Calculated properties

DFT (LDA) run on B₆Sc₂Ti [P6/mmm] finished: formation energy = -0.98 eV/atom
PBEsol on HSE06 bands with spin–orbit coupling run on Al₂GaP₃ [P3m1], uniaxial strain ε = -1.6% along [0001] finished: electron mobility at 300 K (mean over directions) = 441.8 cm²/(V s), electron mobility at 300 K (along the stress) = 366.4 cm²/(V s), electron mobility at 300 K (across the stress, on average) = 479.6 cm²/(V s), hole mobility at 300 K (mean over directions) = 255.4 cm²/(V s)
vdW-DF-C09 run on IrRu₃ [Imm2] finished: formation energy = -0.05 eV/atom
HISS run on cubic CaO₃Zr [Pm-3m] finished: volume = 13.7 Å³/atom [experiment: volume = 12.99 Å³/atom (diffraction)]
DFT-PBEsol run on BaO₈Si₂Sr₂Zn [P-3m1] (remark: without LO-TO splitting) finished: highest zone-center phonon = 992 cm-1
MS1 run on Cr₃FeW₂ [Amm2], same cell size and shape as W₂Cr₃Mo finished: magnetic moment = 0.39 μB/atom
r2SCAN+rVV10 run on 1T-MnSe₂ finished: volume = 20.9 Å³/atom [experiment: MnSe2 (Pa-3): volume = 22.02 Å³/atom (diffraction)]
DFT (LDA) run on BPtRh₂Sc [P4/mmm] finished: density of states within about 0.4 eV of the Fermi level = 0.153 states/eV per atom
vdW-DF2 run on B₂NP [P-4m2], (110) biaxial strain, ε = +2.4% finished: energy relative to the unstrained cell = 15.66 meV/atom, mean in-plane stress, positive in tension = 11.29 GPa
TM run on SrGa2Al4 [Cmmm] finished: formation energy = -0.21 eV/atom
DFT-HSE06 run on AgCsSe [P6₃/mmc] finished: computed band gap = 1.21 eV
sX-LDA run on AsBr₃Cl₃MgRb [P1] (remark: doubtful) finished: hole mass (harmonic mean over directions) = 4.059 m_e
rigid-ion Morse (force field) run on rutile GeO2 [P42/mnm] finished: volume = 9.4 Å³/atom [experiment: volume = 9.26 Å³/atom (diffraction)]
MACE-MPA-0 (machine-learned potential) run on BiInRb₂ [Cmcm] finished: volume = 44.8 Å³/atom
DFT-PBEsol run on AuBaZn₂ [R-3m] finished: resistivity at 300 K = 62.8 μΩ cm
SOGGA11 run on O₄Sc₂Zn [R3m], pressurized to 12 GPa finished: volume = 11.8 Å³/atom